DFT results

| crystal | symmetry | case | functional | remark | result | experiment |
|---|---|---|---|---|---|---|
| InSb-I | - | - | DFT-r2SCAN | - | cell length a 6.558 Å; crystal density 5.572 g/cm^3; mean distance to the closest neighbouring atom 2.840 Å; mean nearest-neighbour (NN) distance of antimony for a coordination number of 4 2.840 Å | a = 6.46 Å (zincblende, single crystal, 300 K), density = 5.78 g/cm³ (300 K) |
| Sr3CaO4 | Pm-3m | - | DFT-HSE06 | - | cell length a 5.077 Å; crystal density 4.656 g/cm^3; mean distance to the closest neighbouring atom 2.538 Å | - |
| IrSbP | P21/c | ε_biax = -1.5% in the (001) plane | DFT-r2SCAN | - | cell length a 6.151 Å; b 6.099 Å; c-axis lattice parameter 6.290 Å; crystal density 10.46 g/cm^3; mean distance to the closest neighbouring atom 2.400 Å; minimum distance from P to its nearest neighbors 2.335 Å | - |
| BaSrMgB2S6 | Cm | +1% biaxial strain in the (100) plane | DFT-r2SCAN | - | cell length a 11.28 Å; b 6.468 Å; c-axis lattice parameter 7.654 Å; crystal density 3.147 g/cm^3; mean distance to the closest neighbouring atom 2.124 Å; minimum distance from B to its nearest neighbors 1.799 Å | - |
| m-LaNbO4 | - | -0.8% uniaxial strain parallel to [001] | DFT-r2SCAN | - | cell length a 7.353 Å; b 11.56 Å; c-axis lattice parameter 5.196 Å; crystal density 5.878 g/cm^3; mean distance to the closest neighbouring atom 1.973 Å; minimum distance from Nb to its nearest neighbors 1.852 Å | LaNbO4 (C2/c): a = 7.358, b = 11.538, c = 5.213 Å (single crystal, single-crystal X-ray diffraction, on the paper's own axes); unstrained LaNbO4 (monoclinic, C2/c): density = 5.906 g/cm³ (powder, X-ray density, XRD unit cell) |
| RhPdCuAl | F-43m | P = 12 GPa | DFT-r2SCAN | - | cell length a 5.850 Å; crystal density 9.948 g/cm^3; mean distance to the closest neighbouring atom 2.533 Å; minimum distance from Cu to its nearest neighbors 2.533 Å; longest Cu bond length in the first coordination shell 2.533 Å; ΔV/V0 -5.247 % | - |
| SnSi3CGe3 | Pmm2 | - | DFT-r2SCAN | - | cell length a 3.839 Å; b 7.580 Å; c-axis lattice parameter 5.421 Å; crystal density 4.557 g/cm^3; mean distance to the closest neighbouring atom 2.179 Å | - |
| GaAl2BN4 | I-4 | ε_biax = -3% in the (001) plane | DFT-PBEsol | - | cell length a 4.107 Å; c-axis lattice parameter 8.623 Å; crystal density 4.351 g/cm^3; mean distance to the closest neighbouring atom 1.709 Å; minimum distance from B to its nearest neighbors 1.603 Å; longest B bond length in the first coordination shell 1.603 Å | - |
| ordered Cd0.2Zn0.8Te | P3m1 | ε_biax = +2% in the (0001) plane | DFT-r2SCAN | - | cell length a 4.456 Å; c-axis lattice parameter 35.76 Å; crystal density 5.465 g/cm^3; mean distance to the closest neighbouring atom 2.676 Å; minimum distance from Cd to its nearest neighbors 2.797 Å; longest Cd bond length in the first coordination shell 2.827 Å | - |
| Ga7PAs5Sb | R3m | - | DFT-r2SCAN | - | cell length a 4.033 Å; c-axis lattice parameter 69.20 Å; crystal density 5.188 g/cm^3; mean distance to the closest neighbouring atom 2.446 Å | - |
| Sc2GaN3 | Immm | - | DFT-r2SCAN | - | cell length a 3.125 Å; b 4.492 Å; c-axis lattice parameter 9.280 Å; crystal density 5.140 g/cm^3; mean distance to the closest neighbouring atom 2.177 Å; minimum distance from Ga to its nearest neighbors 2.161 Å | - |
| VNi6In | P4/mmm | - | DFT-r2SCAN | - | cell length a 3.610 Å; c-axis lattice parameter 7.177 Å; crystal density 9.197 g/cm^3; mean distance to the closest neighbouring atom 2.475 Å | - |
| ordered AlAs0.2Sb0.8 | R3m | - | DFT-r2SCAN | - | cell length a 4.304 Å; c-axis lattice parameter 52.70 Å; crystal density 4.105 g/cm^3; mean distance to the closest neighbouring atom 2.608 Å; minimum distance from Al to its nearest neighbors 2.469 Å; longest Al bond length in the first coordination shell 2.673 Å | - |
| NaCl-type InTe | - | ε_biax = -1.2% in the (111) plane | DFT-r2SCAN | - | cell length a 6.206 Å; crystal density 6.740 g/cm^3; mean distance to the closest neighbouring atom 3.103 Å; minimum distance from In to its nearest neighbors 3.103 Å; longest In bond length in the first coordination shell 3.103 Å; out-of-plane strain normal to (111) 1.268 % | unstrained InTe (Fm-3m): a = 6.177 Å (298 K); unstrained InTe (tetragonal, I4/mcm): density = 6.29 g/cm³ |
| TaFePtPd | I-4m2 | ε_biax = +2% in the (001) plane | DFT-r2SCAN | - | cell length a 3.934 Å; c-axis lattice parameter 7.780 Å; crystal density 14.85 g/cm^3; mean distance to the closest neighbouring atom 2.766 Å; minimum distance from Fe to its nearest neighbors 2.766 Å; longest Fe bond length in the first coordination shell 2.781 Å | - |
| ZrPt8 | I4/mmm | - | DFT-r2SCAN | - | cell length a 8.442 Å; c-axis lattice parameter 3.970 Å; crystal density 19.39 g/cm^3; mean distance to the closest neighbouring atom 2.795 Å; mean nearest-neighbour (NN) distance of platinum for a coordination number of 12 2.814 Å | a = 8.413, c = 3.955 Å (polycrystal, X-ray diffraction at room temperature) |
| Cu2MoBr6 | R-3 | ε_biax = +1.2% in the (0001) plane | r2SCAN+D3(BJ) | - | cell length a 6.646 Å; c-axis lattice parameter 18.41 Å; crystal density 4.968 g/cm^3; mean distance to the closest neighbouring atom 2.374 Å; minimum distance from Mo to its nearest neighbors 2.572 Å; longest Mo bond length in the first coordination shell 2.572 Å | - |
| Zr6WPt | I4/mmm | -1.6% uniaxial strain parallel to [110] | DFT-r2SCAN | - | cell length a 4.679 Å; c-axis lattice parameter 15.08 Å; crystal density 9.317 g/cm^3; mean distance to the closest neighbouring atom 2.922 Å; minimum distance from Zr to its nearest neighbors 2.872 Å; longest Zr bond length in the first coordination shell 3.882 Å | - |
| Bi2Sb2S3 | R-3m | - | rVV10 | - | cell length a 4.197 Å; c-axis lattice parameter 39.22 Å; crystal density 6.308 g/cm^3; mean distance to the closest neighbouring atom 2.866 Å | - |
| YSc2AlN4 | Cmmm | ε_biax = +1.2% in the (010) plane | DFT-r2SCAN | - | cell length a 6.419 Å; b 8.977 Å; c-axis lattice parameter 3.221 Å; crystal density 4.685 g/cm^3; mean distance to the closest neighbouring atom 2.204 Å; minimum distance from Sc to its nearest neighbors 2.248 Å | - |
| K2GaF5 | P4/mmm | - | DFT-r2SCAN | - | cell length a 5.914 Å; c-axis lattice parameter 3.852 Å; crystal density 2.994 g/cm^3; mean distance to the closest neighbouring atom 2.120 Å | - |
| BaAuF5 | P-1 | - | DFT-PBEsol | doubtful | cell length a 4.883 Å | - |
| TiPtSi | F-43m | - | DFT-r2SCAN | - | cell length a 5.868 Å; crystal density 8.911 g/cm^3; mean distance to the closest neighbouring atom 2.541 Å; shortest interatomic distance involving Pt 2.541 Å | - |
| Ba2Pt | R-3m | - | DFT-r2SCAN | - | cell length a 4.589 Å; c-axis lattice parameter 22.70 Å; crystal density 5.652 g/cm^3 | - |